Computed values

1. YRuH₅ in Immm: DFT-HSE06 calculated energy band gap 1.19 eV
2. Sr₃ScRhO₆ in R-3c: GW (G₀W₀@r2SCAN) calculated energy band gap 4.35 eV
3. CsHgRhCl6 in P312: DFT-HSE06 calculated energy band gap 3.63 eV
4. Rb₂Co₃Se₄ in Fmmm: r2SCAN+rVV10 calculated energy band gap 1.10 eV
5. Ba₃Bi₂RuO₉ in P-3c1: DFT-HSE06 calculated energy band gap 0.00 eV
6. LiSr₂ReN₄ in P2₁/m: GW (G₀W₀@r2SCAN) calculated energy band gap 3.35 eV
7. Tl₂Zn₃RhF₁₂ in C2/m: DFT-HSE06 calculated energy band gap 1.70 eV
8. KCa₂NpBr₈ in P2/m: DFT-HSE06 calculated energy band gap 3.82 eV
9. Hf₄SiC₂Sb in P-6m2: DFT-r2SCAN calculated energy band gap 0.00 eV
10. KPrGeSe₄ in P2₁: r2SCAN+rVV10 (remark: 4f levels left out) calculated energy band gap 2.01 eV
11. Cu₂SO₄ in Fddd: DFT-HSE06 calculated energy band gap 3.00 eV
12. Cs₂NdTbS₄ in P-3m1: DFT-HSE06 (remark: 4f levels left out) calculated energy band gap 3.03 eV
13. InTeS in Cmcm: DFT-HSE06 calculated energy band gap 0.00 eV
14. Cs₄Na₂ScGaF₁₂ in R-3m: DFT-HSE06 calculated energy band gap 8.91 eV
15. Ca2GaBr in P21/m: DFT-HSE06 calculated energy band gap 0.17 eV
16. LaRhPd2Ga4 in R-3m: DFT-r2SCAN calculated energy band gap 0.00 eV
17. Li₂CaPuO₆ in R-3: DFT-HSE06 calculated energy band gap 2.44 eV
18. Sc3ZrS4 in P2/c: DFT-HSE06 calculated energy band gap 0.00 eV
19. SrAgAu₂Al₂ in P-3m1: DFT-r2SCAN calculated energy band gap 0.00 eV
20. TaPd₂Cu in Pmmn: DFT-r2SCAN calculated energy band gap 0.00 eV
21. NaPaSe₂ in R-3m: DFT-HSE06 calculated energy band gap 0.00 eV
22. KEuSiS₄ in P2₁: DFT-HSE06 calculated energy band gap 1.01 eV; vs experiment: band gap = 1.72 eV
23. Rb2NaCmBr6 in Fm-3m: DFT-HSE06 calculated energy band gap 5.23 eV
24. RbAlBP₂O₈(OH) in P2₁/c: DFT-HSE06 calculated energy band gap 7.24 eV